Calculated properties

## Mo₂SSe₃ (Pmn2₁, #31), ultrathin sheet, 2 layers
HSEsol results
theoretical bandgap energy: 1.55 eV

## GePt₂Si (Pmc2₁, #26), (110) face, 9.3 Å film
DFT-LDA results
workfunction: 5.03 eV

## CaAl2Si2, (11-20) film, about 8 Å thick, with Y for the outermost Ca
SCAN results
workfunction: 4.01 eV

## O₄TiV (P-42₁m, #113), Ta substitutional on vanadium, 1 in 4
DFT (PBEsol) results
N(E) within ~0.4 eV of E_F: 0.350 states/eV per atom
spin polarisation of the electronic states near the Fermi level: 85.54 %
net μ_spin per cell: 3.998 μ_B
highest spin moment of any atom: 1.239 μ_B

## YB2C2 (P4/mbm), Ta substituting for Y, 1 in 8
DFT (PBEsol) results
substitutional energy: 3.41 eV

## CGe₂O₂ (I-4m2, #119), N substitutional on O, under -0.5% of biaxial strain in the (001) plane (on the ordered crystal's own axes), 1 in 10
PBE+D3(BJ) results
substitutional energy: 4.06 eV

## Bi2O2Se (I4/mmm), neutral O interstitial, 25-atom cell
SCAN results
theoretical largest E_g near the Fermi energy: 0.602 eV
theoretical E_LUMO − E_HOMO: 0.602 eV

## CrSb₂ (Pnnm, #58), Sn substitutional on Sb, 1 in 16
DFT (PBE) results
remark: not the ground state
lattice parameter a: 6.060 Å
b lattice parameter: 6.931 Å
length of lattice vector c: 3.381 Å
mean dopant-site bond length (CN = 4): 2.811 Å
atomic volume change ΔΩ/Ω_0: -0.196 %

## HfSi2N4 (Cc), O substituting for N (site 1 of 4), 1 in 16
DFT (PBE) results
lattice parameter a: 6.266 Å
b lattice parameter: 9.721 Å
length of lattice vector c: 5.703 Å
mean dopant-site bond length (CN = 2): 1.804 Å
atomic volume change ΔΩ/Ω_0: 0.516 %

## IrO₄W (Cmmm, #65), (100) face, 9.8 Å film
DFT (PBEsol) results
N(E) within ~0.2 eV of E_F: 0.585 states/eV per atom

## B2 AlFe
LDA (VWN) results
N(E) within ~0.4 eV of E_F: 1.124 states/eV per atom
spin polarisation of the electronic states near the Fermi level: -57.50 %
highest spin moment of any atom: 0.701 μ_B
observed: ordered moment 0 μB (for Fe)

## O₂Ti (Pnma, #62), (001) face, 13.5 Å film
r2SCAN meta-GGA results
theoretical minimum direct band gap: 3.113 eV
observed: bulk O2Ti (anatase, I41/amd): smallest direct gap 3.5 eV

## AlAs, (11-20) film, about 9 Å thick, with Sb for the outermost As
DFT (PBEsol) results
⟨d_NN⟩: 2.592 Å
height difference Δz between the highest and lowest atoms: 8.610 Å
distance from a substituted site to the nearest host atom in the film: 2.723 Å

## AsIn₃NP (P3m1, #156), neutral N vacancy, 24-atom cell
r2SCAN meta-GGA results
N(E) within ~0.4 eV of E_F: 0.175 states/eV per atom

## Cu3VSe3S (R3m)
DFT (PBE) results
formation energy: -0.53 eV atom⁻¹

## MgO₆Si₂Zn (R3, #146), In substitutional on Mg, 1 in 4
AM05 results
remark: doubtful: it includes the strain energy of another functional's geometry
substitutional energy: 5.77 eV

## MgO₂Pb (P4mm, #99), ultrathin sheet, 1 layer
rev-vdW-DF2 results
cleavage energy E_cl: 0.18 J/m2

## Al₃InSn₄Sr₄ (P3m1, #156)
PET-MAD-S 1.6 (machine-learned potential) results
bulk modulus: 40 GPa

## GeSSe (P3m1)
PBE+D3(BJ) results
lattice parameter a: 3.504 Å
length of lattice vector c: 11.62 Å
density ρ: 4.939 g/cm³
⟨d_NN⟩: 2.478 Å
mean layer spacing: 5.808 Å
observed: GeSSe (β): density 3.6 g/cm³ (phase obtained by shock compression)

## GeS₂Sn (Cm, #8), (010) face, 5.8 Å film
DFT-LDA results
E_vac − E_CBM: 4.24 eV

## body-centered tetragonal Sn (I4/mmm, #139), (101) face, 11.0 Å film
DFT (PBE) results
surface formation energy: 0.31 J/m2
observed: Sn (I41/amd): mean surface energy 0.68 J/m² (at the melting point)

## AlBi₂GaO₆ (R3, #146)
SevenNet-l3i5+D3(BJ) (machine-learned potential) results
polycrystalline transverse sound velocity: 2.788 km s⁻¹
elastic-constant Debye temperature T_D: 409.3 K

## phi-AgIn₂, (101) face, 8.9 Å film
DFT (PBE) results
workfunction: 3.92 eV

## ZrGa2-type Al₂Ti, (100) face, 7.9 Å film
DFT (PBE) results
⟨d_NN⟩: 2.754 Å
extent of the slab's atomic coordinates along the surface normal: 6.097 Å
minimum nearest-neighbour distance: 2.732 Å

## MoReS₄ (C2/m, #12), ultrathin sheet, 1 layer
DFT-LDA results
N(E) within ~0.2 eV of E_F: 0.519 states/eV per atom

## MnP-type PdSi (Pnma), Au substituting for Pd, 1 in 16
DFT (PBEsol) results
N(E) within ~0.4 eV of E_F: 0.286 states/eV per atom

## orthorhombic tridymite (SiO2) (C2221), (110) surface, 13.2 Å film
DFT (PBE) results
theoretical minimum direct band gap: 1.599 eV
observed: bulk SiO2 (P42/mnm): optical gap 8.75 eV (single crystal, 290 K, optical absorption threshold)

## Al₂Ga₃Sb₅ (R3m, #160), (11-20) face, 8.8 Å film
DFT (PBE) results
valence band maximum below the vacuum level: 4.66 eV

## PdPtSbI (P3m1), (11-20) surface, 4.2 Å film
DFT (PBE) results
⟨d_NN⟩: 2.670 Å
extent of the slab's atomic coordinates along the surface normal: 3.201 Å
minimum nearest-neighbour distance: 2.608 Å

## C₄Hf₃Nb (R-3m, #166), neutral Hf vacancy (site 2 of 2), 32-atom cell, from the pure elements
r²SCAN+rVV10 results
defect formation enthalpy ΔH_f: 9.47 eV

## Sr2N (R-3m)
r²SCAN+D3(BJ) results
N(E) within ~0.2 eV of E_F: 0.293 states/eV per atom
⟨v_F⟩: 5.061 10⁵ m/s

## In3PAsSb (Cm), (010) surface, 6.5 Å film
WC results
valence band maximum below the vacuum level: 4.82 eV